r2SCAN predicts that BaCO3 (space group No. 160) has a volume per atom of 14.9 Å3/atom. Experiment gives BaCO3 (Pnma) a volume of 15.19 Å³/atom (diffraction).